First-principles data

cubic CaSiO3 perovskite in Pm-3m, Mo substituting for Si, 1 in 8 by r²SCAN+rVV10 (remark: doubtful: differences from other cells or methods may come from unequal k-meshes, smearings or other settings) -> largest spin moment on one atom 1.162 μB
Fe3Al (triiron aluminide) in Fm-3m by HSE06 -> largest spin moment on one atom 3.054 μB [lab value: ordered moment 1.46 μB (for Fe, Fe II site, average)]
Sr2FeNbO6 (strontium iron niobate) in P21/c by r²SCAN+rVV10 (remark: not the ground state) -> largest spin moment on one atom 4.063 μB
(0 0 1)-oriented FeNaGe2O6 pyroxene surface, d_slab = 5.3 Å by r2SCAN (remark: not the ground state) -> largest spin moment on one atom 3.867 μB
HoAsO4 in I41/amd, (100) surface, 10.6 Å film by PBEsol -> largest spin moment on one atom 3.886 μB
MnAuO3 in P21/m by PBEsol (remark: not the ground state; doubtful: it relaxed to a cell whose proportions differ from the given one's by over 8%) -> largest spin moment on one atom 3.111 μB
(11-20)-oriented hexagonal perovskite rubidium cobalt trichloride surface, d_slab = 13.8 Å by r²SCAN+rVV10 -> largest spin moment on one atom 2.637 μB
LiO2Cl, S at the Cl position in a sheet, 1 of 8 replaced by HSE06 (remark: doubtful: two programs disagree under PBEsol) -> largest spin moment on one atom 0.361 μB
monoclinic indium vanadate in C2/m, Ir at the vanadium position (site 1 of 2), 1 of 4 replaced by HSE06 (remark: doubtful: the result may have an error that comes from the set-up or the analysis) -> largest spin moment on one atom 0.828 μB
NaGdSe2 in R-3m by TASK -> largest spin moment on one atom 6.768 μB
(0 1 0)-oriented VZnO3 surface in Cmcm, d_slab = 10.2 Å by r²SCAN+rVV10 -> largest spin moment on one atom 0.787 μB
ordered In0.5Ga0.5MnO3 in R3 by PBEsol -> largest spin moment on one atom 3.822 μB
CrRbCl3 in C2/c by EV93 (remark: not the ground state) -> largest spin moment on one atom 3.692 μB
CaCoMnGe2 in I-4m2 by r2SCAN -> largest spin moment on one atom 3.507 μB
ZnMnAsO in P4mm by PBEsol -> largest spin moment on one atom 3.526 μB
Ni5Pd4Fe4, (100)-oriented slab, approximately 9 Å thick, indexed in the ordered unit cell, with Pt on the outermost Fe sites by HISS -> largest spin moment on one atom 3.501 μB
(0 0 1)-oriented orthorhombic yttrium chromite surface, d_slab = 7.8 Å by r2SCAN (remark: not the ground state) -> largest spin moment on one atom 2.819 μB
natrochalcite-type NaH3Co2Mo2O10, Cu at the Co position, 1 of 4 replaced by r2SCAN -> largest spin moment on one atom 2.640 μB
phenacite-type germanium(IV) nitride, Rh at the Ge position, 1 of 18 replaced by PBEsol (remark: doubtful: differences from other cells or methods may come from unequal k-meshes, smearings or other settings) -> largest spin moment on one atom 0.375 μB
(1 1 0)-oriented In4IrSc5 surface in P4/mmm, d_slab = 4.5 Å by PBEsol -> largest spin moment on one atom 0.000 μB
Gd2CuO4 (gadolinium cuprate) in I4/mmm, (1 0 0) surface plane, d_slab = 3.9 Å by HSEsol -> largest spin moment on one atom 6.799 μB
NaUO3 (sodium uranate(V)) in Pnma by MS0 -> largest spin moment on one atom 1.055 μB [lab value: ordered moment 0.2 μB (for U, low-temperature neutron powder diffraction)]
NiCdCs2F6 in Fm-3m by PBEsol+SOC (remark: not the ground state) -> largest spin moment on one atom 1.661 μB, largest orbital moment on one atom, in size 0.177 μB
K3CrH6 in Fm-3m, (110) surface, 8.9 Å film by HSE12s -> largest spin moment on one atom 2.468 μB
Sr2CN2ClBr in Cm, S at the Cl position, 1 of 6 replaced by r2SCAN (remark: doubtful: two programs disagree under PBEsol) -> largest spin moment on one atom 0.759 μB
Nb3CaO6 in Immm, vanadium at the Nb position (6-fold site), 1 of 12 replaced by r2SCAN -> largest spin moment on one atom 1.901 μB
CoBaSe2O8 in R-3 by BEEF-vdW -> largest spin moment on one atom 2.630 μB
ordered BaSe0.25Te0.75 in Pmmm, Bi at the Te position (site 2 of 2), 1 of 12 replaced by r2SCAN (remark: doubtful) -> largest spin moment on one atom 0.564 μB
SrHfO3 (strontium hafnate) in R-3c, neutral missing Hf atom, 30 atoms/cell by PBEsol (remark: doubtful: the cell's symmetry or starting geometry may have kept it from a lower structure) -> largest spin moment on one atom 0.471 μB
CoBa2Si2O7 in P-421m, Ni at the Co position, 1 of 4 replaced by HSE06 -> largest spin moment on one atom 2.708 μB
c-boron nitride, Mn at the B position, 1 of 27 replaced by PBEsol (remark: doubtful: differences from other cells or methods may come from unequal k-meshes, smearings or other settings) -> largest spin moment on one atom 2.833 μB
Sr2OTe in P4/nmm, P at the Te position, 1 of 8 replaced by PBEsol (remark: doubtful: differences from other cells or methods may come from unequal k-meshes, smearings or other settings) -> largest spin moment on one atom 0.577 μB